DFT results

Calculations on La4Zn2In [R-3m] with r²SCAN+SOC yield an electronic DOS in a window of about ±0.2 eV centered on the Fermi energy of 1.024 states/eV per atom.
Calculations on Mn2MoN [R3m] with LDA yield an electronic DOS in a window of about ±0.2 eV centered on the Fermi energy of 1.138 states/eV per atom, a mean Fermi velocity ⟨vF⟩ of 2.312 10⁵ m/s, a spin polarisation near the Fermi level of -4.42 % and a largest single-site spin moment (m_max) of 0.622 Bohr magnetons.
With WC, we obtain for BaMgAg2Al [I-4m2] an electronic DOS in a window of about ±0.2 eV centered on the Fermi energy of 0.564 states/eV per atom.
Calculations on B4Co2CrMg [Pmmm] with rVV10 yield an electronic DOS in a window of about ±0.2 eV centered on the Fermi energy of 0.527 states/eV per atom.
Calculations on Cr4CoNiB4 [Pmmm] (-1% biaxial strain in the (100) plane) with PBEsol yield an electronic DOS in a window of about ±0.2 eV centered on the Fermi energy of 0.665 states/eV per atom, an energy relative to the unstrained structure of 2.603 meV/atom and a mean in-plane normal stress in the tension-positive convention of -4.824 GPa.
With LDA, we obtain for AlB2-type NbB2 [P6/mmm] (+3% shear strain between [11-20] and [0001]) an electronic DOS in a window of about ±0.2 eV centered on the Fermi energy of 0.349 states/eV per atom and a mean Fermi velocity ⟨vF⟩ of 8.088 10⁵ m/s.
Calculations on InBiS2 [R-3m] (+0.8% biaxial strain in the (0001) plane) with r²SCAN+rVV10 yield an electronic DOS in a window of about ±0.2 eV centered on the Fermi energy of 0.136 states/eV per atom.
With rVV10, we obtain for ordered Mg0.875Zn0.125 [P-6m2] (+0.5% axial strain in the [1-100] direction) (remark: doubtful) an electronic DOS in a window of about ±0.2 eV centered on the Fermi energy of 0.338 states/eV per atom.
Calculations on Ba2CoO6Os [Fm-3m] with TM (remark: not the ground state) yield an electronic DOS in a window of about ±0.2 eV centered on the Fermi energy of 0.891 states/eV per atom, a spin polarisation near the Fermi level of 17.60 % and a largest single-site spin moment (m_max) of 2.616 Bohr magnetons.
Calculations on AgAl4Co2Ir [R-3m] with r2SCAN yield an electronic DOS in a window of about ±0.2 eV centered on the Fermi energy of 0.657 states/eV per atom.
With PBEsol, we obtain for Al2Cr [P6/mmm] an electronic DOS in a window of about ±0.2 eV centered on the Fermi energy of 0.719 states/eV per atom.
With r2SCAN, we obtain for neodymium copper oxide [I4/mmm] an electronic DOS in a window of about ±0.2 eV centered on the Fermi energy of 1.246 states/eV per atom, a spin polarisation near the Fermi level of 93.50 % and a largest single-site spin moment (m_max) of 2.824 Bohr magnetons. Experiment gives it an ordered moment of 1.3 μB (for Nd, 0.4 K, neutron diffraction).
With mBEEF, we obtain for MnPt7 [Cmmm] ((001) biaxial strain, ε = +1.5%) an electronic DOS in a window of about ±0.2 eV centered on the Fermi energy of 1.014 states/eV per atom, a spin polarisation near the Fermi level of 12.24 % and a largest single-site spin moment (m_max) of 4.106 Bohr magnetons.
Calculations on MgSe4V2 [C2/m] with TM yield an electronic DOS in a window of about ±0.2 eV centered on the Fermi energy of 0.546 states/eV per atom.
With HSE06, we obtain for L12 Cu3Pd (+1.5% axial strain in the [110] direction) (remark: doubtful: the k-mesh, or the interpolation on it, may be too coarse) an electronic DOS in a window of about ±0.2 eV centered on the Fermi energy of 0.262 states/eV per atom and a mean Fermi velocity ⟨vF⟩ of 9.866 10⁵ m/s.
Calculations on Co3Ir [P-6m2] with PBEsol (remark: not the ground state; doubtful: the average over energy may be far from the value at the Fermi level itself, and can even change the other way) yield an electronic DOS in a window of about ±0.2 eV centered on the Fermi energy of 1.236 states/eV per atom.
Calculations on Co5Ru2 [C2/m] with PBEsol yield an electronic DOS in a window of about ±0.2 eV centered on the Fermi energy of 1.452 states/eV per atom, a spin polarisation near the Fermi level of -11.63 % and a largest single-site spin moment (m_max) of 0.935 Bohr magnetons.
With r2SCAN, we obtain for PbSe [Pm-3m] (at 6 GPa) an electronic DOS in a window of about ±0.2 eV centered on the Fermi energy of 0.336 states/eV per atom and a mean Fermi velocity ⟨vF⟩ of 5.757 10⁵ m/s.
Calculations on FeHfO6Pb2 [Fm-3m] with LAK yield an electronic DOS in a window of about ±0.2 eV centered on the Fermi energy of 0.145 states/eV per atom, a spin polarisation near the Fermi level of 99.97 % and a largest single-site spin moment (m_max) of 3.589 Bohr magnetons.
Calculations on HfRh6Sn [P4/mmm] with LDA yield an electronic DOS in a window of about ±0.2 eV centered on the Fermi energy of 0.907 states/eV per atom.
Calculations on MoPt4Rh3 [I4/mmm] with vdW-DF yield an electronic DOS in a window of about ±0.2 eV centered on the Fermi energy of 1.291 states/eV per atom.
Calculations on Rh [Fm-3m] (+2.4% uniaxial strain along [111], other dimensions held) with TM yield an electronic DOS in a window of about ±0.2 eV centered on the Fermi energy of 1.381 states/eV per atom, a mean Fermi velocity ⟨vF⟩ of 5.781 10⁵ m/s, an energy relative to the unstrained structure of 13.34 meV/atom and a uniaxial normal stress (compression negative) of 12.57 GPa.
Calculations on CrPt6Ta [P-6m2] with HISS yield an electronic DOS in a window of about ±0.2 eV centered on the Fermi energy of 0.437 states/eV per atom, a spin polarisation near the Fermi level of -16.13 % and a largest single-site spin moment (m_max) of 3.531 Bohr magnetons.
Calculations on Ca3Cu2O5 [Immm] (+1% biaxial strain parallel to (010), zero out-of-plane strain) with PBEsol yield an electronic DOS in a window of about ±0.2 eV centered on the Fermi energy of 0.237 states/eV per atom, an energy relative to the unstrained structure of 1.709 meV/atom and a mean in-plane normal stress in the tension-positive convention of 2.663 GPa.
Calculations on Ga2S2Te [R-3m] with r²SCAN+D4 yield an electronic DOS in a window of about ±0.2 eV centered on the Fermi energy of 0.216 states/eV per atom.
With HSE06, we obtain for C4SiTi2W [P3m1] an electronic DOS in a window of about ±0.2 eV centered on the Fermi energy of 0.228 states/eV per atom.
Calculations on N2TiV [R-3m] ((0001) biaxial strain, ε = -2.25%) with TM yield an electronic DOS in a window of about ±0.2 eV centered on the Fermi energy of 0.590 states/eV per atom.
With PBEsol, we obtain for AlTa5 [Cmmm] (+1.5% axial strain in the [010] direction) an electronic DOS in a window of about ±0.2 eV centered on the Fermi energy of 0.945 states/eV per atom, an energy relative to the unstrained structure of 1.960 meV/atom and a uniaxial normal stress (compression negative) of 2.535 GPa.
Calculations on Ru3V [Pm-3m] with WC yield an electronic DOS in a window of about ±0.2 eV centered on the Fermi energy of 1.166 states/eV per atom and a mean Fermi velocity ⟨vF⟩ of 4.448 10⁵ m/s.
With r2SCAN, we obtain for SFWO [Fm-3m] an electronic DOS in a window of about ±0.2 eV centered on the Fermi energy of 0.181 states/eV per atom, a spin polarisation near the Fermi level of -100 % and a largest single-site spin moment (m_max) of 3.839 Bohr magnetons. When Sr2FeWO6 (P21/c) is measured, the ordered moment is 3.86 μB (for Fe, 10 K, neutron powder diffraction).
Calculations on VZrCN [R3m] (+1% uniaxial strain along [0001], other dimensions held) with LDA yield an electronic DOS in a window of about ±0.2 eV centered on the Fermi energy of 0.457 states/eV per atom and a mean Fermi velocity ⟨vF⟩ of 3.893 10⁵ m/s.
With HSE06, we obtain for La2Ni4Sb2CN [C2/m] an electronic DOS in a window of about ±0.2 eV centered on the Fermi energy of 0.392 states/eV per atom.